{"formula": "Ti4CP2N", "sg": "P-3m1", "xc": "GGA-PBEsol", "lowest optical phonon at the zone centre (negative if imaginary) [cm⁻¹]": 163.2, "resistivity from phonons at 300 K (in the basal plane) [μΩ cm]": 28.50, "resistivity from phonons at 300 K (along c) [μΩ cm]": 31.07, "electron-phonon coupling constant λ": 0.370, "electrons' mean free path at 300 K [nm]": 5.452}
{"formula": "cubic ZnTiF₆ (zinc hexafluorotitanate)", "sg": "Fm3̄m, cubic", "case": "-3% equibiaxial strain in (001)", "xc": "GGA-PBEsol", "lowest optical phonon at the zone centre (negative if imaginary) [cm⁻¹]": -110.4, "mean electronic relative permittivity": 2.533, "long-wavelength refractive index (mean over directions)": 1.592, "birefringence (extraordinary less ordinary index)": 0.005}
{"formula": "trigonal SrH₂CdO₂Cl₂", "sg": "P3m1, trigonal", "xc": "rev-vdW-DF2", "mean electron effective mass [m_e]": 0.43}
{"formula": "tetragonal Cs₂HfBr₄I₂", "sg": "I4/mmm, tetragonal", "xc": "rSCAN", "formation energy [eV/atom]": -1.88}
{"formula": "hexagonal RbScTe₂", "sg": "P6₃/mmc, hexagonal", "xc": "r²SCAN", "formation energy [eV/atom]": -1.48}
{"formula": "orthorhombic Ta₃Mn₃Ir₃Al₂Tl", "sg": "Imm2, orthorhombic", "xc": "r2SCAN+rVV10", "volume [Å³/atom]": 14.5}
{"formula": "LiZrRuBi", "sg": "F-43m", "xc": "SevenNet-0+D3(BJ) (machine-learned potential)", "formation energy [eV/atom]": -0.31}
{"formula": "trigonal AgScS₂", "sg": "P3m1, trigonal", "xc": "PET-OMAD-S (machine-learned potential)", "remark": "without LO-TO splitting", "highest zone-center phonon frequency [cm-1]": 353}
{"formula": "Ta2ZrTiSi2", "sg": "C2/m", "xc": "GGA-PBEsol", "density of states within about 0.4 eV of the Fermi level [states/eV per atom]": 0.617, "highest zone-centre vibration of the computed cell [cm⁻¹]": 413.9, "energy of mixing from TaTiSi and TaZrSi in the I4/mmm structure [meV/atom]": 1.013}
{"formula": "tetragonal MoPt₃", "sg": "I4/mmm, tetragonal", "xc": "SCAN+rVV10", "volume [Å³/atom]": 14.7}
{"formula": "MnP-type iridium monosilicide", "xc": "r²SCAN", "volume [Å³/atom]": 14.1, "experimental value": "volume = 13.99 Å³/atom (diffraction)"}
{"formula": "monoclinic Ta₂Nb₂CN", "sg": "Pm, monoclinic", "xc": "r²SCAN", "density [g/cm³]": 11.56, "mean distance to the nearest neighbour [Å]": 2.175, "lattice constant a [Å]": 4.905, "lattice constant b [Å]": 3.115, "lattice constant c [Å]": 5.391, "β of the conventional cell [°]": 90.06}